First-principles data

- Ba4YSbS8 (space group Cmmm): evGW0@r2SCAN calculated smallest direct gap 2.010 eV
- C$_{15}$H$_{10}$O$_2$ (space group P-1, No. 2), under 1 GPa pressure: evGW0@r2SCAN calculated smallest direct gap 3.574 eV
- Hf$_2$Pt$_2$S$_3$Se$_5$ (space group P3m1, No. 156), ε_[1-100] = +1%, uniaxial: LDA calculated smallest direct gap 0.950 eV
- Ga2Te5 (space group I4/m), +3% uniaxial strain along [100]: GW (G₀W₀@HSE06) calculated smallest direct gap 2.056 eV; vs measured: Ga2Te5 (I4/m): smallest direct gap 1.36 eV (film, optical absorption corrected for scattering)
- C$_6$H$_6$S$_6$ (space group P2$_1$/c, No. 14), under 6 GPa pressure: rVV10 calculated smallest direct gap 2.014 eV
- As$_2$GeTe$_4$ (space group R-3m, No. 166), under biaxial strain of +1% in the (0001) plane, other dimensions fixed: HSE06 calculated smallest direct gap 0.516 eV
- AsNa$_2$PZn$_2$ (space group P-4m2, No. 115): r²SCAN calculated smallest direct gap 0.675 eV
- Al$_2$In$_3$PSb$_4$ (space group C2, No. 5): WC calculated smallest direct gap 0.455 eV
- CCl$_4$ (carbon tet) (space group Cmc2$_1$, No. 36): HSE06+D3 calculated smallest direct gap 6.302 eV
- NiBaO3 (space group P63mc), +2% biaxial (10-10) strain at constant perpendicular cell length: DD-PBE0 calculated smallest direct gap 3.070 eV
- okayamalite (B$_2$Ca$_2$O$_7$Si): GLLB-SC calculated smallest direct gap 9.946 eV
- S$_2$Se$_2$SnZr (space group P3m1, No. 156), +2.4% (0001) biaxial strain: PBEsol calculated smallest direct gap 1.165 eV
- CdSSe$_5$Zn$_5$ (space group P3m1, No. 156): PBEsol calculated smallest direct gap 1.195 eV
- Sb$_2$Se$_2$Te (space group R-3m, No. 166), ε_[11-20] = +2%, uniaxial: DD-RSH-CAM+SOC calculated smallest direct gap 0.486 eV
- LaYSc2O6 (space group P4/mmm): HSE06 calculated smallest direct gap 4.042 eV
- 4H-carborundum, shear strain of +4.5% between the [1-100] and [11-20] directions: DD-r2SCANH calculated smallest direct gap 4.477 eV; vs measured: unstrained SiC (cubic, F-43m): smallest direct gap 6.0 eV (300 K)
- Br$_4$CaK$_2$ (space group I4/mmm, No. 139): HSE06 calculated smallest direct gap 5.271 eV
- Rb2O8IBr (space group I-4m2), at 5 gigapascals: HSE06 calculated smallest direct gap 4.713 eV
- CaMo$_2$O$_8$Sr (space group I-4, No. 82): vdW-DF-C09 calculated smallest direct gap 3.457 eV
- epsilon-tellurium(IV) iodide, ε_[001] = +0.75%, uniaxial: LDA calculated smallest direct gap 1.356 eV
- NaSbSn (space group P6$_3$mc, No. 186), cell parameters taken from NaGeSb: mTASK calculated smallest direct gap 2.362 eV
- Ag2Co2TiSe6 (space group P-31m): HSE06 calculated smallest direct gap 1.098 eV
- B-ditantalum pentoxide: GW (G₀W₀@r2SCAN) calculated smallest direct gap 4.926 eV; vs measured: Ta2O5 (Amm2): band gap 4.0 eV (powder, diffuse reflectance)
- N$_3$WY (space group Pmc2$_1$, No. 26): PBEsol calculated smallest direct gap 1.834 eV